BEEF-vdW run on Heusler UNi₂In, (001) plane strained biaxially by +3.6% finished: volume = 18 Å³/atom
r2SCAN run on Zr₂Cu₃AgGe₄ [C222, no. 21] finished: volume = 16 Å³/atom
PBEsol run on Ba₂SnGeO₆ [P4/mmm, no. 123] finished: volume = 13 Å³/atom
PBEsol run on NdMgPO [R3̄m, no. 166], (112̄0) plane strained biaxially by +0.8% finished: volume = 18 Å³/atom
r²SCAN+D3(BJ) run on C₁₈H₁₂AgS₁₂ [P1̄, no. 2] finished: volume = 13 Å³/atom
TM run on SrReF₆ [R3̄m, no. 166] finished: volume = 13 Å³/atom
MACE-MPA-0+D3(BJ) (machine-learned potential) run on naphthalene (C₁₀H₈), at a pressure of 1 GPa (remark: doubtful: it relaxed to a cell whose proportions differ from the given one's by over 8%) finished: volume = 9 Å³/atom [measured: C10H8 (P21/c) at ambient pressure: volume = 10.22 Å³/atom (173 K, diffraction)]
r2SCAN run on V₅Al₄ [I4/mmm, no. 139], (110) plane strained biaxially by +0.5% finished: volume = 14 Å³/atom